Computed values

Experiment gives Co2FeSi (Fm-3m) an ordered moment of 1.2 μB (L2_1 full Heusler, for Co, 300 K, XMCD at L2) and an ordered moment of 2.6 μB (L2_1 full Heusler, for Fe, 300 K, XMCD at L2). r2SCAN meta-GGA predicts that L21 Co2FeSi has a magnetic moment on the cobalt atom of 1.54 Bohr magnetons and a magnetic moment on the iron atom of 3.10 Bohr magnetons.

r2SCAN+U predicts that bismuth nickel manganese oxide (Bi2NiMnO6) [C2/c] has a magnetic moment on the nickel atom of 1.67 Bohr magnetons and a magnetic moment on the manganese atom of 2.73 Bohr magnetons.

r2SCAN meta-GGA gives perovskite IrO3Sr a magnetic moment on the iridium atom of 0.46 Bohr magnetons.

r2SCAN meta-GGA predicts that BaAgF6 [R-3m] has a magnetic moment on the silver atom of 0.46 Bohr magnetons and a magnetic moment on the fluorine atom of 0.08 Bohr magnetons.

r2SCAN meta-GGA gives zinc fluoride (ZnF3) [R-3c] a magnetic moment on the zinc atom of 0.30 Bohr magnetons and a magnetic moment on the fluorine atom of 0.24 Bohr magnetons.

r2SCAN+U gives barium strontium cobalt fluoride (BaSrCoF6) [P-31c] a magnetic moment on the cobalt atom of 2.66 Bohr magnetons.

r2SCAN+U predicts that lanthanum silver manganese oxide (La7AgMn8O24) [Pm-3m] has a magnetic moment on the manganese atom of 3.27 Bohr magnetons.

r2SCAN meta-GGA gives EuNbO4 [C2/c] a magnetic moment on the europium atom of 5.96 Bohr magnetons.